[r²SCAN+rVV10] film of hexagonal CdSe (11-20) on monoclinic YTaO4 (010): work of separation = 0.543 J/m², shortest distance across = 2.35 Å, interface dipole = 0.201 eV
[r²SCAN+rVV10] film of fcc Pb (110) on wurtz-stannite AgCd2GaS4 (100) (remark: this method failed a lab check: work of separation): work of separation = 0.462 J/m²
[r²SCAN+rVV10 with HSE06 band edges] orthorhombic MgB7 (011) with a cubic antiperovskite K3AuO (110) overlayer: valence offset (film less substrate) = -0.271 eV, conduction offset (film less substrate) = -1.02 eV
[r²SCAN] FeB-type ZrGe: volume = 18.8 Å³/atom
[DD-r²SCANH with spin-orbit coupling] rhombohedral Li4Ta3NbO12 in R3: theoretical band gap = 5.87 eV; vs experiment: LiNb0.25Ta0.75O3 (alloy, R3c): band gap 4.18 eV (diffuse reflectance)
[r²SCAN+rVV10] Pm-3m FeNi3(100) on Pm-3m KNiF3(100): shortest distance across = 2.11 Å, interface dipole = 0.861 eV
[r²SCAN+rVV10] I222 Ag2BaSnS4(010) on P-3m1 CaMg2As2(10-11): work of separation = 0.397 J/m², shortest distance across = 2.51 Å, interface dipole = 0.275 eV
[r²SCAN+rVV10 with HSE06 band edges] Mg(OH)2 on HfNI: electron barrier from the lower sheet into the upper = 2.85 eV
[r²SCAN+rVV10] film of hexagonal Zr3Al3C5 (0001) on rock-salt GdSb (100): work of separation = 1.48 J/m², shortest distance across = 2.69 Å, contact potential = -1.32 eV
[r²SCAN] orthorhombic Sc4C2S in Cmcm: bulk modulus = 120 GPa
[r²SCAN+rVV10 with HSE06 band edges] I-42d CuGaS2(101) on Pnnm OsP2(010), fit 2: valence offset (film less substrate) = 0.0414 eV, conduction offset (film less substrate) = 0.848 eV
[r²SCAN+rVV10] Fm-3m Cu(100) on P-4m2 Ga2AsP(001) [zincblende (100)], fit 4: shortest distance across = 2.32 Å, interface dipole = 0.0521 eV
[r²SCAN+rVV10] film of monoclinic Ba2Bi2O5 (100) on rhombohedral NaLuS2 (10-14): work of separation = 0.755 J/m², shortest distance across = 2.10 Å, interface dipole = -0.877 eV
[r²SCAN+rVV10 with HSE06 band edges] P-4m2 InGaSb2(100) [zincblende (110)] on P4/nmm BiOF(001): valence offset (film less substrate) = 3.51 eV, conduction offset (film less substrate) = -0.578 eV
[r²SCAN+rVV10] film of tetragonal SrHBr (001) on cubic Si (100): work of separation = 0.453 J/m², shortest distance across = 2.60 Å, interface dipole = -0.707 eV
[HSE06 with spin–orbit coupling] junction between MgS and ZnxCd1−xS (x = 0.5625), strained to ZnSe (001): electron barrier from the first layer into the second = -0.946 eV, hole barrier from the first layer into the second = -0.992 eV, theoretical first layer's gap = 4.54 eV, theoretical second layer's gap = 2.60 eV